{"formula": "Be2PI", "sg": "P3m1", "xc": "LDA", "atomic volume [A^3/atom]": 19.3}
{"formula": "Li₇TaO₆ (lithium tantalum oxide)", "sg": "R3", "case": "uniaxial strain ∥ [0001]: -0.5%", "xc": "MACE-MPA-0 (machine-learned potential)", "atomic volume [A^3/atom]": 9.6}
{"formula": "intermetallic Mg₂Ag₃In₃", "sg": "P6̄m2", "case": "(0001) biaxial strain, ε = +1.2%", "xc": "LDA", "atomic volume [A^3/atom]": 19.2}
{"formula": "HfSSe", "sg": "P21/m", "case": "+1.6% uniaxial strain along [001]", "xc": "PBE+D3(BJ)", "maximum first-shell Hf–neighbour separation r_max [Å]": 2.674, "mean transverse strain ε_trans [%]": -0.285}
{"formula": "Al2 B1 Ga1 Sb4", "sg": "P3m1", "xc": "PET-MAD-S 1.6 (machine-learned potential)", "single-crystal elastic constant C44 [GPa]": 28.73}
{"formula": "InGaN₂ (indium gallium nitride)", "sg": "Pna2₁", "xc": "GFN1-xTB (tight binding)", "energy difference ΔE with respect to the P6̄m2 phase [meV/atom]": -242.2}
{"formula": "Sc2GaAl3N6", "sg": "Cm", "case": "+2% biaxial strain in the (100) plane, other dimensions held", "xc": "PBE", "average nearest-neighbor distance [Å]": 2.088, "shortest Al–X distance (X in the first shell) [Å]": 2.022, "maximum first-shell Al–neighbour separation r_max [Å]": 2.210}
{"formula": "CdZnO₂ (cadmium zinc oxide)", "sg": "P4̄m2", "case": "uniaxial strain ∥ [100]: -0.75%", "xc": "LDA", "total energy per atom referenced to zero strain [meV/atom]": 0.152, "stress along the uniaxial loading direction (positive for tension) [GPa]": -0.620}
{"formula": "PbO", "case": "sheet, on the lattice of SnO", "xc": "LDA", "remark": "doubtful: it relaxed to a cell whose proportions differ from the given one's by over 8%", "m_e* [m_e]": 0.31}
{"formula": "NbAs (niobium arsenide)", "sg": "Fm3̄m", "xc": "PBEsol", "density of states within about 0.2 eV of the Fermi energy [states/eV per atom]": 0.857}
{"formula": "rhombohedral bismuth ferrite", "sg": "R3c", "xc": "PBE", "largest local magnetic moment (spin contribution) [μB]": 3.522, "observed": "ordered moment 3.9 μB (for Fe, give or take 0.2, including the spin that spreads onto neighbouring oxygen, at 5 K, by inelastic neutron scattering, on a single crystal)"}
{"formula": "Si8C3Ge5", "sg": "Cm", "case": "-1.2% biaxial strain in the (001) plane", "xc": "PBEsol", "density of states within about 0.4 eV of the Fermi energy [states/eV per atom]": 0.178, "mean biaxial stress (tension positive) [GPa]": -2.064}
{"formula": "Mn2 S1 Te1", "sg": "Cm", "xc": "PET-OMat-S (machine-learned potential)", "bulk modulus [GPa]": 36}
{"formula": "Ge3 Pd6 Si3 Ti1", "sg": "P3m1", "case": "constrained to the TiCo₆Ge₃Si₃ lattice", "xc": "PBE", "average nearest-neighbor distance [Å]": 2.378, "average of the 10 shortest interatomic distances from the Pd site [Å]": 2.456}
{"formula": "Zr2TiSnS8", "sg": "C2/m", "case": "+0.8% biaxial strain in the (100) plane", "xc": "PET-MAD-S 1.6 (machine-learned potential)", "atomic volume [A^3/atom]": 23.2}
{"formula": "CdZnW₂O₈ (cadmium zinc tungsten oxide)", "sg": "P2", "case": "external pressure of 10 GPa", "xc": "HSE06@PBE", "theoretical direct gap E_g,dir [eV]": 4.773}
{"formula": "cubic antiperovskite lithium oxychloride", "case": "+2.25% (111) biaxial strain, out-of-plane dimension fixed", "xc": "PBE", "theoretical band gap [eV]": 4.75}
{"formula": "Cd2 N4 Si1 Sn1", "sg": "Pc", "case": "applied [010]–[001] shear of +4.5%", "xc": "HSE06@PBE", "theoretical band gap [eV]": 1.55}
{"formula": "In4GaAlN6", "sg": "P3m1", "xc": "GFN1-xTB (tight binding)", "single-crystal elastic constant C44 [GPa]": 26.81, "polycrystalline Poisson's ratio ν (Hill average)": 0.328, "calculated Vickers hardness (empirical relation) [GPa]": 4.847, "v_L (polycrystal) [km s⁻¹]": 4.732, "shear sound speed (polycrystalline) [km s⁻¹]": 2.393, "elastic Debye temperature θ_D [K]": 318.3}
{"formula": "intermetallic AgAl", "sg": "P6̄m2", "case": "(0001) biaxial strain, ε = +0.8%", "xc": "PBEsol", "frequency of the lowest Γ-point optical mode (negative values denote imaginary frequencies) [cm-1]": 136.5}
{"formula": "Cl1 Cs2 P1 Rb2", "sg": "R3̄m", "xc": "PET-OMat-S (machine-learned potential)", "remark": "without LO-TO splitting", "ω_max(Γ) [cm-1]": 176}
{"formula": "L12 MnZn₃", "xc": "LDA (VWN)", "remark": "not the ground state", "theoretical band gap [eV]": 0.00}
{"formula": "intermetallic WMo₃", "sg": "P2/m", "xc": "PBEsol", "shear sound speed (polycrystalline) [km s⁻¹]": 3.243, "elastic Debye temperature θ_D [K]": 433.2}
{"formula": "LaYS₃ (lanthanum yttrium sulfide)", "sg": "P3m1", "case": "uniaxial strain ∥ [112̄0]: +1%", "xc": "PBE", "atomic volume [A^3/atom]": 25.2}